crystal & space group & case & functional & result & expt. \\
\hline
KVMoO6 & P21 & - & DFT-PBEsol & net magnetic moment μ 0.0 μB per atom & - \\
D022 VAl3 & I4/mmm & (110) surface & DFT-r2SCAN & specific surface energy 2.0 J m-2 & - \\
Fe₃Cr₂O₇F₇ & No. 8 & - & DFT-PBE & net magnetic moment μ 0.3 μB per atom & - \\
K₂IrTlH₆ & No. 225 & - & DFT-r2SCAN & cell volume per atom 14 Å^3/atom & - \\
Ca5Mn2O7 & P-1 & element: Mn & PBEsol+U+V (U and V by linear response) & maximum local magnetic moment (PBEsol+U+V) 4.32 μB & - \\
Na₂LiAs & No. 63 & - & r²SCAN+rVV10 & formation energy -0.6 eV/atom & - \\
AgV₂O₅ & No. 85 & - & the learned potential PET-OMATPES, at its own relaxed structure and not DFT's & volume V after geometry optimisation with a machine-learned force field 15.06 Å^3/atom; MLFF-predicted E_form after MLFF relaxation -2.009 eV/atom; formation energy with respect to competing phases, with relaxations and energies from the same ML interatomic potential 104 meV atom⁻¹ & - \\
LiFeF₄ & No. 109 & - & a study of an altermagnet's splitting in HSE06 (with r²SCAN+U's k-mesh correction) & HSE06 mean altermagnetic band splitting 0.068 eV & - \\
Pb₃S₂I₂ & No. 12 & - & HSEsol & formation energy -0.6 eV/atom & - \\
Li₂BaGe₂ & No. 139 & - & DFT-r2SCAN & theoretical band-gap energy 0.0 eV & - \\
Zn₂GeS₄ & No. 82 & - & DFT-PBE & theoretical band-gap energy 1.8 eV & - \\
CaCoO3 & P21/c & - & r²SCAN+U & maximum local magnetic moment 2.40 μB; saturation magnetization 0.65 T; min(E_non-FM) − EFM 2 meV per magnetic atom & - \\
rubidium fluoroborate & No. 125 & - & DFT-r2SCAN & cell volume per atom 15 Å^3/atom & RbBF4 (Pnma): volume = 15.61 Å³/atom (diffraction) \\
caesium antimonide & No. 194 & - & DFT-PBE & crystal density 3.74 g cm⁻³; E_coh 1.58 eV/atom; Fermi-level density of states 0.03 per eV per atom & Cs3Sb (phase not stated): density = 4.54 g/cm³ (X-ray density) \\
AgInCr₄Se₈ & No. 216 & - & DFT-r2SCAN & formation energy -0.8 eV/atom & - \\
LaMnGe₃ & No. 194 & - & DFT-r2SCAN & net magnetic moment μ 0.6 μB per atom & - \\